DFT results

C15H10O2 (No. 2) was studied in rVV10, where its calculated band gap equals 1.68 eV.
Within r2SCAN, HNiOF (No. 160) (parallel magnetic moments) is found to have a calculated band gap of 2.83 eV.
epsilon-TeI4 (under uniaxial strain of +0.75% in the [001] direction) was studied in rev-vdW-DF2, where its calculated band gap equals 1.36 eV.
Pd4Ni3Ga (No. 139) was studied in LDA, where its calculated band gap equals 0.00 eV.
Within PBEsol, Rh (No. 166) is found to have a calculated band gap of 0.00 eV. In the lab, Rh (Fm-3m) shows a band gap of 0 eV (a metal, no gap).
Within r2SCAN+D3(BJ), Cu2CdSiSe2Te2 (No. 42) is found to have a calculated band gap of 0.59 eV.
Within r2SCAN, Mg2Y3Sn (P-3m1) (-1.2% biaxial strain in the (0001) plane) is found to have a calculated band gap of 0.00 eV.
Ba3Sr2PbO6 (No. 5) (constrained to the Ba3Sr2CaO6 lattice) was studied in r2SCAN, where its calculated band gap equals 2.65 eV.
Y3GeN (Pm-3m) (on the lattice of La3GeN) was studied in PBEsol, where its calculated band gap equals 0.00 eV.
CeNiAl (P-62m) was studied in HSE06, where its calculated band gap equals 0.00 eV.
Within HSE06+D3(BJ), HfTiSe4 (Cm) (remark: doubtful: the cells may differ in a second way, such as a distortion that only some of them made, so their differences needn't come from the stated change) is found to have a calculated band gap of 0.53 eV.
Within r2SCAN+SOC, MgLa3N (No. 47) (-1% biaxial strain parallel to (010)) is found to have a calculated band gap of 0.00 eV.
RbKP6 (No. 125) was studied in HSE06, where its calculated band gap equals 1.91 eV.
Within PBEsol, MnCo4Ge6 (No. 121) is found to have a calculated band gap of 0.00 eV.
Within HSEsol, AgCu2I4 (No. 111) (+2% biaxial strain parallel to (110)) is found to have a calculated band gap of 0.00 eV.
Within PBEsol+DMFT, PdAl2Br4Cl2 (No. 139) is found to have a calculated band gap of 0.00 eV.
Within HSE06, GeBi2Se2Te2 (No. 166) is found to have a calculated band gap of 0.00 eV.
GeSnO3 (R3m) was studied in GW (G0W0@HSE06), where its calculated band gap equals 2.97 eV.
Within HSE06, Gd2HgPtAl8Ge4 (No. 12) is found to have a calculated band gap of 0.00 eV.
Zr3O (No. 182) (-1.5% biaxial strain parallel to (11-20)) was studied in BEEF-vdW, where its calculated band gap equals 0.00 eV.
Ta6InBi (No. 200) was studied in PBEsol, where its calculated band gap equals 0.00 eV.
MgZn5Se2Te4 (No. 156) was studied in MVS, where its calculated band gap equals 2.07 eV.
Within WC, Cu2CdGeS2Te2 (No. 40) (+0.8% biaxial strain parallel to (100)) is found to have a calculated band gap of 0.00 eV.
hexagonal CdTe was studied in B3LYP, where its calculated band gap equals 1.67 eV. Measurements on CdTe (P63mc) find a band gap of 1.47 eV (film, UV-Vis absorption).
Within HISS, α-YC2 is found to have a calculated band gap of 0.00 eV. As measured, it has a band gap of 0 eV (CaC2 type (C11a), body-centred tetragonal, a metal, no gap).
Within r2SCAN, NaCdF3 (No. 161) (under uniaxial strain of +2% in the [11-20] direction, other dimensions fixed) is found to have a calculated band gap of 4.15 eV.
InAg2SnBi (C2/m) was studied in TM, where its calculated band gap equals 0.00 eV.
Ni3Sn4 (C2/m) (-2.4% uniaxial strain along [100]) was studied in HSE06, where its calculated band gap equals 0.00 eV. In experiments on unstrained Ni3Sn4 (C2/m), the band gap is 0 eV (metallic, no gap).
C9H7N3OS (No. 2) was studied in HSE06+D3, where its calculated band gap equals 3.19 eV.
U4ReOsAl6 (No. 164) (under uniaxial strain of +4.5% in the [0001] direction, other dimensions fixed) was studied in PBEsol+SOC, where its calculated band gap equals 0.00 eV.
Within AM05, In4Al3P5Bi2 (No. 160) (constrained to the In4Ga3P5Bi2 lattice) is found to have a calculated band gap of 0.00 eV.
Within HSE06, Al6GaP4As3 (No. 160) (-1.6% biaxial strain parallel to (0001)) is found to have a calculated band gap of 1.62 eV.